{"compound": "ZnGeO3", "space_group": "C2/c", "method": "DFT (PBE)", "volume [Å3/atom]": 13}
{"compound": "BeZn2", "space_group": "Amm2", "method": "MACE-MPA-0 (machine-learned potential)", "volume [Å3/atom]": 12}
{"compound": "Ti2Ag", "space_group": "I4/mmm", "method": "PET-OMat-S (machine-learned potential)", "volume [Å3/atom]": 17}
{"compound": "W4S3Se5", "space_group": "Cm", "method": "PBE+D3(BJ)", "volume [Å3/atom]": 19}
{"compound": "Ti2NbCN2", "space_group": "Immm", "method": "DFT (PBEsol)", "volume [Å3/atom]": 10}
{"compound": "Pb4SSe3", "space_group": "P4/mmm", "method": "vdW-DF", "volume [Å3/atom]": 32}
{"compound": "Mg4CdZnO6", "space_group": "P-3m1", "system": "-2% uniaxial strain along [11-20]", "method": "DFT (PBEsol)", "volume [Å3/atom]": 10}
{"compound": "Sr2CuO2Br2", "space_group": "I4/mmm", "system": "-2.4% biaxial strain in the (100) plane", "observed": "unstrained Sr2CuO2Br2 (I4/mmm): volume 19.50 Å³/atom (diffraction)", "method": "PBE+D4", "volume [Å3/atom]": 19}